Computed values

Si-III / GFN1-xTB (tight binding) / modulus of rigidity (Hill average): 44.65 GPa / E_Hill: 111.3 GPa / energy relative to the diamond cubic phase: 163.5 meV atom⁻¹ / Poisson's ratio (Hill): 0.246 / empirically estimated Vickers hardness: 6.743 GPa / polycrystalline longitudinal elastic wave velocity vl: 7.575 km s⁻¹ [measured: Si (Fd-3m): shear modulus 63.7 GPa (300 K, sqrt(C44(C11-C12)/2) from single-crystal constants), Young's modulus 162 GPa, Poisson's ratio 0.27 (single crystal, in (100) plane), longitudinal speed of sound 9 km/s (293 K); Si (cubic, Fd-3m): Knoop hardness 1150 kgf/mm², or 11.28 GPa (298 K)]
ordered Ga0.6Al0.4P0.6As0.4 in R3m / PET-OMAD-S+D3(BJ) (machine-learned potential) / modulus of rigidity (Hill average): 40.63 GPa / E_Hill: 104.1 GPa / Poisson's ratio (Hill): 0.281 / empirically estimated Vickers hardness: 6.135 GPa / polycrystalline longitudinal elastic wave velocity vl: 5.724 km s⁻¹ / speed of sound (shear waves, polycrystal): 3.160 km s⁻¹
Ba3Y2O6 in I4/mmm / DFT (PBEsol) / modulus of rigidity (Hill average): 36.16 GPa / E_Hill: 95.90 GPa / stiffness matrix element C11: 132.4 GPa / stiffness matrix element C12: 92.44 GPa / stiffness matrix element C13: 60.37 GPa
litharge-type SnO / optB88-vdW / modulus of rigidity (Hill average): 20.37 GPa / E_Hill: 51.45 GPa / stiffness matrix element C11: 85.03 GPa / stiffness matrix element C12: 76.91 GPa / stiffness matrix element C13: 14.39 GPa / stiffness matrix element C33: 29.37 GPa
InAl2As3 in P3m1, on the lattice of InAl2Sb3 / DFT (PBE) / modulus of rigidity (Hill average): 24.07 GPa / E_Hill: 48.10 GPa / stiffness matrix element C11: 48.54 GPa / stiffness matrix element C12: 0.91 GPa / stiffness matrix element C13: -1.91 GPa / stiffness matrix element C33: 52.79 GPa
HfMoN2 in P-6m2 / MACE-MPA-0 (machine-learned potential) (remark: doubtful: it relaxed to a cell whose proportions differ from the given one's by over 8%) / modulus of rigidity (Hill average): 84.16 GPa / E_Hill: 222.6 GPa / stiffness matrix element C11: 389.6 GPa / stiffness matrix element C12: 209.2 GPa / stiffness matrix element C13: 148.1 GPa / stiffness matrix element C33: 215.2 GPa
Zr4MgGeC2 in P-6m2 / PET-MAD-S 1.6 (machine-learned potential) / modulus of rigidity (Hill average): 60.39 GPa / E_Hill: 149.8 GPa / stiffness matrix element C11: 211.2 GPa / stiffness matrix element C12: 49.66 GPa / stiffness matrix element C13: 47.52 GPa / stiffness matrix element C33: 161.6 GPa
Ga5AlAs3Sb3 in P3m1 / MACE-MPA-0 (machine-learned potential) / modulus of rigidity (Hill average): 27.59 GPa / E_Hill: 70.78 GPa / stiffness matrix element C11: 90.44 GPa / stiffness matrix element C12: 38.43 GPa / stiffness matrix element C13: 28.77 GPa / stiffness matrix element C33: 117.0 GPa
ZnSiN2 in R-3m / PET-OMat-S (machine-learned potential) / modulus of rigidity (Hill average): 78.00 GPa / E_Hill: 209.3 GPa / stiffness matrix element C11: 484.2 GPa / stiffness matrix element C12: 139.9 GPa / stiffness matrix element C13: 97.88 GPa / stiffness matrix element C33: 371.0 GPa
Mn2Fe3 in Fmmm / MEAM (force field) / modulus of rigidity (Hill average): 66.81 GPa / E_Hill: 175.7 GPa
HfNbGe4 in F222 / PET-MAD-S 1.6 (machine-learned potential) / modulus of rigidity (Hill average): 92.25 GPa / E_Hill: 221.6 GPa / Poisson's ratio (Hill): 0.201 / polycrystalline longitudinal elastic wave velocity vl: 5.159 km s⁻¹ / speed of sound (shear waves, polycrystal): 3.154 km s⁻¹ / elastic-constant Debye temperature TD: 405.1 K
WTa7 in P2/m / PET-OMat-S (machine-learned potential) / modulus of rigidity (Hill average): 39.70 GPa / E_Hill: 111.5 GPa / Poisson's ratio (Hill): 0.405 / polycrystalline longitudinal elastic wave velocity vl: 3.846 km s⁻¹ / speed of sound (shear waves, polycrystal): 1.539 km s⁻¹ / elastic-constant Debye temperature TD: 198.2 K
cubic BaSnO3 in Pm-3m / SevenNet-l3i5 (machine-learned potential) / modulus of rigidity (Hill average): 90.18 GPa / E_Hill: 222.5 GPa / stiffness matrix element C11: 260.6 GPa / stiffness matrix element C12: 78.63 GPa / stiffness matrix element C44: 89.65 GPa / Poisson's ratio (Hill): 0.234 [measured: shear modulus 99.9 GPa (cubic, ceramic, 298 K, about 95% dense), Young's modulus 244 GPa (powder, ultrasonic pulse-echo), Poisson's ratio 0.221 (polycrystal, 95% dense, ultrasonic pulse-echo)]
ZrSe2 in P-3m1 / vdW-DF-cx / modulus of rigidity (Hill average): 29.16 GPa / E_Hill: 70.22 GPa / stiffness matrix element C11: 118.6 GPa / stiffness matrix element C12: 24.85 GPa / stiffness matrix element C13: 12.75 GPa / stiffness matrix element C33: 50.94 GPa
ordered ZnS0.5Te0.5 in R3m / DFT (PBEsol) / modulus of rigidity (Hill average): 27.20 GPa / E_Hill: 70.84 GPa / stiffness matrix element C11: 101.0 GPa / stiffness matrix element C12: 39.27 GPa / stiffness matrix element C13: 35.61 GPa
HfTa in Cmmm, at the lattice parameters of TiTa / PET-OMAD-S (machine-learned potential) / modulus of rigidity (Hill average): 35.53 GPa / E_Hill: 100.9 GPa / Poisson's ratio (Hill): 0.420 / polycrystalline longitudinal elastic wave velocity vl: 3.825 km s⁻¹ / speed of sound (shear waves, polycrystal): 1.422 km s⁻¹ / elastic-constant Debye temperature TD: 186.9 K [measured: unstrained HfTa (alloy, Im-3m): Debye temperature 151.6 K (calorimetric, low-temperature specific heat)]
Cs2PbSnI6 in Pmc21 / PET-OMAD-S+D3(BJ) (machine-learned potential) / modulus of rigidity (Hill average): 7.73 GPa / E_Hill: 20.17 GPa / Poisson's ratio (Hill): 0.305 / polycrystalline longitudinal elastic wave velocity vl: 2.205 km s⁻¹ / speed of sound (shear waves, polycrystal): 1.168 km s⁻¹ / elastic-constant Debye temperature TD: 114.0 K
NaAgSe in P4/nmm / PET-MAD-S 1.6 (machine-learned potential) / modulus of rigidity (Hill average): 16.81 GPa / E_Hill: 43.89 GPa / stiffness matrix element C11: 65.92 GPa / stiffness matrix element C12: 17.44 GPa / stiffness matrix element C13: 27.15 GPa / stiffness matrix element C33: 63.44 GPa
bcc Fe / SevenNet-0 (machine-learned potential) / modulus of rigidity (Hill average): 55.55 GPa / E_Hill: 139.7 GPa / stiffness matrix element C11: 120.9 GPa / stiffness matrix element C12: 83.15 GPa / stiffness matrix element C44: 110.1 GPa / Poisson's ratio (Hill): 0.257 [measured: shear modulus 81.4 GPa (293 K), Young's modulus 210 GPa (welded), C11 233.1 GPa (single crystal, 298 K, adiabatic), C12 136 GPa (bcc, single crystal, 298 K), C44 116 GPa (α, 298 K), Poisson's ratio 0.28 (α, bcc)]
MgAl2S2Se2 in I41md / PET-OMAD-S (machine-learned potential) / modulus of rigidity (Hill average): 23.61 GPa / E_Hill: 63.93 GPa / stiffness matrix element C11: 104.5 GPa / stiffness matrix element C12: 51.72 GPa / stiffness matrix element C13: 62.74 GPa / stiffness matrix element C33: 91.70 GPa
Ti2Nb2Si3Ge in Pmm2 / PET-OMAD-S (machine-learned potential) / modulus of rigidity (Hill average): 59.30 GPa / E_Hill: 154.7 GPa / Poisson's ratio (Hill): 0.304 / polycrystalline longitudinal elastic wave velocity vl: 5.987 km s⁻¹ / speed of sound (shear waves, polycrystal): 3.175 km s⁻¹ / elastic-constant Debye temperature TD: 424.0 K
WO3 in P4/nmm / DFT (r2SCAN) / modulus of rigidity (Hill average): 99.76 GPa / E_Hill: 251.9 GPa / energy difference ΔE with respect to the P-421m phase: 4.12 meV atom⁻¹ / Poisson's ratio (Hill): 0.262 / polycrystalline longitudinal elastic wave velocity vl: 6.714 km s⁻¹
FePt2Ni in Pmmm / SevenNet-l3i5 (machine-learned potential) / modulus of rigidity (Hill average): 76.63 GPa / E_Hill: 201.7 GPa / Poisson's ratio (Hill): 0.316 / polycrystalline longitudinal elastic wave velocity vl: 4.303 km s⁻¹ / speed of sound (shear waves, polycrystal): 2.232 km s⁻¹ / elastic-constant Debye temperature TD: 311.5 K
WCS in C2/m / PET-MAD-S 1.6 (machine-learned potential) / modulus of rigidity (Hill average): 119.4 GPa / E_Hill: 304.2 GPa / Poisson's ratio (Hill): 0.274 / polycrystalline longitudinal elastic wave velocity vl: 5.978 km s⁻¹ / speed of sound (shear waves, polycrystal): 3.333 km s⁻¹ / elastic-constant Debye temperature TD: 486.1 K
LaSc2AlN4 in P2/m / DFT (r2SCAN) / modulus of rigidity (Hill average): 94.54 GPa / E_Hill: 239.4 GPa / Poisson's ratio (Hill): 0.266 / polycrystalline longitudinal elastic wave velocity vl: 7.653 km s⁻¹ / speed of sound (shear waves, polycrystal): 4.321 km s⁻¹
LiPdO6Cl in P312 / PET-OMAD-S (machine-learned potential) / modulus of rigidity (Hill average): 28.10 GPa / E_Hill: 75.01 GPa / stiffness matrix element C11: 252.6 GPa / stiffness matrix element C12: 110.3 GPa / stiffness matrix element C13: 15.78 GPa / stiffness matrix element C33: 68.83 GPa
TaNbSiGe in Pmm2 / PET-OMAD-S (machine-learned potential) / modulus of rigidity (Hill average): 55.24 GPa / E_Hill: 149.3 GPa / Poisson's ratio (Hill): 0.351 / polycrystalline longitudinal elastic wave velocity vl: 5.003 km s⁻¹ / speed of sound (shear waves, polycrystal): 2.394 km s⁻¹ / elastic-constant Debye temperature TD: 317.2 K
Mg4Te3Se in P-43m / PET-OMat-S+D3(BJ) (machine-learned potential) / modulus of rigidity (Hill average): 10.94 GPa / E_Hill: 30.11 GPa / stiffness matrix element C11: 49.01 GPa / stiffness matrix element C12: 36.20 GPa / stiffness matrix element C44: 15.66 GPa / Poisson's ratio (Hill): 0.376
Cr3Mn3Ir2 in P-6m2 / SevenNet-l3i5 (machine-learned potential) / modulus of rigidity (Hill average): 38.72 GPa / E_Hill: 110.5 GPa / stiffness matrix element C11: 282.9 GPa / stiffness matrix element C12: 248.1 GPa / stiffness matrix element C13: 199.0 GPa / stiffness matrix element C33: 426.9 GPa
HfGe5N8 in I-4 / PET-MAD-S 1.6 (machine-learned potential) / modulus of rigidity (Hill average): 69.65 GPa / E_Hill: 185.9 GPa / stiffness matrix element C11: 236.7 GPa / stiffness matrix element C12: 190.7 GPa / stiffness matrix element C13: 153.3 GPa / stiffness matrix element C33: 224.1 GPa
SnSSe in P3m1, at the lattice parameters of GeSSe / PET-MAD-S 1.6+D3(BJ) (machine-learned potential) / modulus of rigidity (Hill average): 29.34 GPa / E_Hill: 77.57 GPa / stiffness matrix element C11: 180.1 GPa / stiffness matrix element C12: 70.72 GPa / stiffness matrix element C13: 33.32 GPa / stiffness matrix element C33: 82.58 GPa
ScYN2 in P4/mmm / DFT (PBE) / modulus of rigidity (Hill average): 132.8 GPa / E_Hill: 317.6 GPa / stiffness matrix element C11: 351.7 GPa / stiffness matrix element C12: 78.06 GPa / stiffness matrix element C13: 89.49 GPa / stiffness matrix element C33: 346.6 GPa